{"formula": "trigonal InGa4AlP6", "sg": "P3m1, #156", "xc": "HISS", "bulk modulus B_0 [GPa]": 92}
{"formula": "YPdGa2Al4", "sg": "P4/mmm", "xc": "SCAN+rVV10", "N(E) within ~0.2 eV of E_F [states/eV per atom]": 0.181}
{"formula": "tetragonal SrCa2NP", "sg": "P4/mmm, #123", "xc": "AFQMC", "atomization energy per atom [eV/atom]": 3.759}
{"formula": "orthorhombic Pb4O2F2IBr", "sg": "Cmm2, #35", "xc": "r²SCAN", "atomic volume [Å^3/atom]": 23}
{"formula": "In2Ga2N3As", "sg": "Pmm2", "case": "+3.6% biaxial strain in the (010) plane", "xc": "AM05", "N(E) within ~0.2 eV of E_F [states/eV per atom]": 0.152}
{"formula": "rhombohedral ordered AlP0.4As0.4Sb0.2", "sg": "R3m, #160", "xc": "DFT-LDA", "m_e* [m0]": 0.33}
{"formula": "orthorhombic ordered CaS0.25Se0.75", "sg": "Pmmm, #47", "xc": "GGA-PBEsol", "calculated smallest direct gap [eV]": 1.900}
{"formula": "monoclinic ordered GeS0.25Se0.5Te0.25", "sg": "C2/m, #12", "xc": "HSE", "atomic volume [Å^3/atom]": 23}
{"formula": "Ba2HfTaO6", "sg": "P4/mmm", "xc": "r²SCAN", "electrical resistivity at 300 K [μΩ-cm]": 24}
{"formula": "monoclinic Li2CdSiSe2Te2", "sg": "C2, #5", "xc": "r²SCAN", "static dielectric constant ε_0": 9}
{"formula": "orthorhombic GaAlTe3", "sg": "Cmc21, #36", "xc": "r2SCAN+D3(BJ)", "volumetric mass density [g/cm3]": 5.442, "mean NN distance [Å]": 2.631, "unit-cell edge length a [Å]": 4.103, "cell parameter along the b axis [Å]": 21.21, "c-axis length [Å]": 6.724, "average nearest-neighbor distance around Te (CN = 3) [Å]": 2.722}
{"formula": "rhombohedral SrAu4P2", "sg": "R-3m, #166", "xc": "r²SCAN", "atomic volume [Å^3/atom]": 20}
{"formula": "Hf2Mn3Ir", "sg": "R-3m", "case": "-2% biaxial strain in the (11-20) plane", "xc": "r²SCAN", "remark": "not the ground state", "unit-cell edge length a [Å]": 5.078, "c-axis length [Å]": 12.38, "volumetric mass density [g/cm3]": 12.68, "mean NN distance [Å]": 2.671, "shortest Mn–neighbor distance in the first coordination shell [Å]": 2.525, "maximum distance from Mn to its first-shell neighbors [Å]": 3.021}
{"formula": "MnP-type NiSi", "sg": "Pnma, #62", "case": "+2% biaxial strain in the (100) plane", "lab value": "NiSi (Pnma): highest zone-centre phonon = 398 cm⁻¹ (film, Raman scattering at room temperature)", "xc": "PET-OMAD-S (machine-learned potential)", "remark": "without LO-TO splitting", "highest-frequency Γ mode without LO–TO splitting [cm⁻¹]": 395}
{"formula": "orthorhombic Cu2SiS2Te", "sg": "Imm2, #44", "case": "at 12 GPa", "xc": "BEEF-vdW", "atomic volume [Å^3/atom]": 18}
{"formula": "InSbSSe2", "sg": "P3m1", "case": "+4.5% shear strain between [11-20] and [1-100]", "xc": "DFT-LDA", "remark": "without LO-TO splitting", "highest-frequency Γ mode without LO–TO splitting [cm⁻¹]": 228}
{"formula": "rhombohedral ordered Cd0.6Hg0.4S0.2Te0.8", "sg": "R3m, #160", "xc": "Stillinger-Weber (force field)", "second-order elastic constant C44 [GPa]": 17.79, "Poisson's ratio ν_H in the Hill approximation": 0.312, "longitudinal sound velocity v_l (polycrystalline) [km/s]": 3.293, "speed of sound (shear waves, polycrystal) [km/s]": 1.720, "θ_D^el [K]": 180.6}
{"formula": "trigonal SrZn2P2", "sg": "P-3m1, #164", "case": "at 3 GPa", "lab value": "SrZn2P2 (P-3m1) at ambient pressure: a = 4.1 Å (powder, Guinier X-ray diffraction)", "xc": "GGA-PBEsol", "unit-cell edge length a [Å]": 3.999, "c-axis length [Å]": 6.920, "volumetric mass density [g/cm3]": 4.856, "mean NN distance [Å]": 2.521, "shortest Zn–neighbor distance in the first coordination shell [Å]": 2.405, "maximum distance from Zn to its first-shell neighbors [Å]": 2.475}
{"formula": "Ti2ZnN MAX phase", "xc": "SOGGA", "N(E) within ~0.2 eV of E_F [states/eV per atom]": 0.535}
{"formula": "monoclinic BaSrH3Br", "sg": "C2/m, #12", "xc": "r²SCAN", "atomic volume [Å^3/atom]": 20}
{"formula": "BeO", "sg": "P42/mnm", "case": "+1% uniaxial strain along [110]", "xc": "DFT-LDA", "lowest optical phonon frequency at Γ (imaginary shown as negative) [cm⁻¹]": 183.7}
{"formula": "tetragonal Mn3FeNi2", "sg": "P4/mmm, #123", "case": "+3% biaxial strain in the (110) plane, other dimensions held", "xc": "SevenNet-l3i5 (machine-learned potential)", "remark": "doubtful: it relaxed to a cell whose proportions differ from the given one's by over 8%", "lowest optical phonon frequency at Γ (imaginary shown as negative) [cm⁻¹]": 91.36}
{"formula": "2H delafossite AgAlO2", "case": "+2.25% shear strain between [11-20] and [0001]", "lab value": "unstrained AgAlO2 (Pna21): band gap = 2.83 eV", "xc": "r2SCAN+rVV10", "calculated energy gap [eV]": 1.9}
{"formula": "monoclinic SrCa2PbTeSe3", "sg": "Pm, #6", "xc": "vdW-DF3-opt1", "atomic volume [Å^3/atom]": 29}
{"formula": "tetragonal ordered Zr0.5Ti0.5PtCuIn", "sg": "P-4m2, #115", "xc": "r²SCAN", "calculated energy gap [eV]": 0.0}
{"formula": "tetragonal Pd3PtNi4Ge2Si2", "sg": "I4mm, #107", "xc": "MACE-MPA-0 (machine-learned potential)", "speed of sound (shear waves, polycrystal) [km/s]": 2.021, "θ_D^el [K]": 286.4}
{"formula": "orthorhombic ordered In0.5Al0.5P0.25Sb0.75", "sg": "Pmm2, #25", "xc": "r²SCAN", "reciprocal of the direction-averaged inverse hole effective mass [m0]": 0.146}
{"formula": "hexagonal AgCuAl2O4", "sg": "P-6m2, #187", "case": "-1.2% biaxial strain in the (0001) plane", "xc": "r²SCAN", "static dielectric constant ε_0": 10}
{"formula": "orthorhombic W3Ti", "sg": "Ama2, #40", "xc": "HISS+SOC", "calculated energy gap [eV]": 0.0}
{"formula": "monoclinic InGaBAlSb4", "sg": "Pm, #6", "xc": "BLYP", "N(E) within ~0.2 eV of E_F [states/eV per atom]": 0.060}
{"formula": "orthorhombic CdZn2SSe2", "sg": "Imm2, #44", "xc": "PET-OMat-S+D3(BJ) (machine-learned potential)", "formation enthalpy [eV/atom]": -0.7}
{"formula": "monoclinic Li3H3As2", "sg": "Pm, #6", "xc": "r2SCAN+D4", "remark": "without LO-TO splitting", "highest-frequency Γ mode without LO–TO splitting [cm⁻¹]": 2142}